compound, symmetry, system, functional, remark, result, experiment
R-diniobium pentoxide, -, -, PET-OMat-S (machine-learned potential), -, mean atomic volume 14.7 Å^3/atom, volume = 14.64 Å³/atom (diffraction)
In3GaSe4, P3m1, "neutral Ga vacancy, 32-atom cell", PBE+D3(BJ), "doubtful: the moment doesn't fit the electron count, so bands are partly filled on this k-mesh", net spin magnetic moment per cell 0.775 μ_B; largest local spin magnetic moment μ_spin 0.069 μ_B, -
ScGaAl2O6, Cm, "neutral aluminum vacancy (V_Al) (site 1 of 2), cell size N_atoms = 30", revPBE, -, net spin magnetic moment per cell 3 μ_B; largest local spin magnetic moment μ_spin 0.455 μ_B, -
ordered Na3OBr0.5Cl0.5, Fm-3m, -, PET-MAD-S 1.6 (machine-learned potential), -, mean atomic volume 18.2 Å^3/atom, -
GeSiO4, Cmmm, "N substituting for O (next to 2 Ge and 1 Si), 1 in 16", HSE06@PBE, doubtful, computed largest spacing between adjacent energy levels near the Fermi level 2.545 eV, -
PbSe, Cmcm, "sheet, 3 layers", LDA, -, electron affinity 3.68 eV, PbSe (Fm-3m): electron affinity = 4.2 eV
copper monoxide (CuO), P42/mmc, -, PBE, -, density of states within about 0.2 eV of the Fermi energy 0.563 states/eV per atom; average Fermi velocity 2.927 10⁵ m/s, -
strontium nitride fluoride (Sr2NF), R-3m, "(11-20)-oriented surface, thickness t = 7.6 Å", PBE, -, γ_surf 0.84 J m⁻², -
ordered In0.75Ga0.25Te0.25Se0.75, Cm, "two-dimensional crystal, layer number N = 1", HSE06@PBE, doubtful, electron affinity 4.19 eV, -
PdNiGe(001) surface, P4/nmm, thickness t = 18.6 Å, r2SCAN, -, γ_surf 1.17 J m⁻², -
Sb2S3, R-3m, "sheet, 1 layer", HSEsol, -, electron affinity 5.06 eV, -
CoSBr, Pmmn, "sheet, 2 layers", rVV10, -, density of states within about 0.2 eV of the Fermi energy 0.295 states/eV per atom, -
Al, R-3m, -, r2SCAN, -, mean atomic volume 23.3 Å^3/atom, Al (Fm-3m): volume = 16.60 Å³/atom (diffraction)
PbSi5C6, Pm, "neutral C vacancy (site 1 of 6), 24-atom cell, from the pure elements", PET-OMAD-S (machine-learned potential), -, E_form 1.16 eV, -
LiCuGa2S4, I-42m, -, PBEsol, -, unit cell dimension a 5.264 angstrom; unit-cell parameter c 11.04 angstrom, -
Cd3Hg3SeS2Te3, Cm, -, HSE06, doubtful: it includes the strain energy of another functional's geometry, mixing enthalpy with respect to R3m CdHgSeTe and R3m CdHgSTe -0.431 meV per atom, -